monoclinic hafnium oxide was studied in PBE0, where its magnetic moment equals 0.00 μB per atom.
CuAl₃₁O₄₈ in R3 was studied in r²SCAN (remark: the magnetic order is undecided), where its magnetic moment equals 0.03 μB per atom.
Within r²SCAN, La₅Ru₁₉As₁₂ in P-62m is found to have a magnetic moment of 0.00 μB per atom.
Within r2SCAN+rVV10, Li5InSe4 in P21/m is found to have a magnetic moment of 0.00 μB per atom.
Mg7NiO8 in Fm-3m was studied in r²SCAN, where its magnetic moment equals 0.00 μB per atom.
Within r²SCAN, UCoGa in P-62m is found to have a magnetic moment of 0.53 μB per atom. Experiment gives it a saturation moment per atom of 0.1867 μB (1.8 K, spontaneous magnetisation along c).
Within r²SCAN, La2O2(O2) in C2/m is found to have a magnetic moment of 0.00 μB per atom.
FeAu₃In₂₀Se₃₂ in C2 was studied in r2SCAN+rVV10 (remark: the magnetic order is undecided), where its magnetic moment equals 0.06 μB per atom.
Within r²SCAN, La₂N in R-3m is found to have a magnetic moment of 0.26 μB per atom.
Sr₃Al₂O₆ (tristrontium aluminate) in R-3m was studied in r²SCAN, where its magnetic moment equals 0.00 μB per atom.
Within r2SCAN+rVV10, Ti₃Mo₂Si₃ in Amm2 (remark: the magnetic order is undecided) is found to have a magnetic moment of 0.05 μB per atom.
MoIn₃Al₈Sb₁₂ in P1 was studied in r2SCANh (remark: the magnetic order is undecided), where its magnetic moment equals 0.00 μB per atom.